{"compound": "ordered Ga1.5Al0.5O3", "space_group": "R3", "system": "-3% biaxial strain in the (0001) plane", "method": "GFN1-xTB (tight binding)", "atomic volume [A^3/atom]": 10}
{"compound": "Al3Ga2InN6", "space_group": "Cm", "system": "+2.4% biaxial strain in the (010) plane", "method": "HSE06@PBE", "calculated lowest direct band-gap energy E_dir [eV]": 2.722}
{"compound": "ordered Sn0.6Si0.4", "space_group": "Cm", "method": "GFN1-xTB (tight binding)", "remark": "without LO-TO splitting", "maximum zone-center phonon frequency (no LO-TO splitting) [1/cm]": 485}
{"compound": "CrMn7P2As4", "space_group": "Cm", "method": "DFT-PBE", "largest atomic spin magnetic moment [μB]": 2.600}
{"compound": "VWS4", "system": "2D sheet", "method": "DFT (r2SCAN)", "E_vac − EF [eV]": 6.0}
{"compound": "Cu2O", "space_group": "Pn-3m", "system": "+3% shear strain between [001] and [110]", "method": "rigid-ion Morse (force field)", "energy difference ΔE with respect to the unstrained lattice [meV/atom]": 0.722, "shear stress component [GPa]": 0.592}
{"compound": "ordered Sr0.5Ca0.5S", "space_group": "P4/mmm", "method": "GLLB-SC", "hole effective mass (harmonic mean over directions) [m_e]": 0.636}
{"compound": "barium monosilicide", "space_group": "Cmcm", "method": "revPBE", "atomic volume [A^3/atom]": 33, "experiment": "volume = 30.97 Å³/atom (diffraction)"}
{"compound": "ScAgCaN2", "space_group": "R3m", "system": "on the lattice of CaTlScN2", "method": "DFT-PBEsol", "calculated energy band gap [eV]": 0.0}
{"compound": "ordered AlP0.25As0.5Sb0.25", "space_group": "Pmm2", "system": "+3% biaxial strain in the (001) plane", "method": "GW (G0W0 from PBE)", "calculated energy band gap [eV]": 1.4}
{"compound": "ordered Mg0.25Cd0.375Hg0.375Te", "space_group": "P222", "method": "PET-OMAD-S+D3(BJ) (machine-learned potential)", "atomic volume [A^3/atom]": 33}
{"compound": "Zr2SiN4", "space_group": "I-42d", "method": "DFT-PBEsol", "effective mass of electrons [m_e]": 0.59}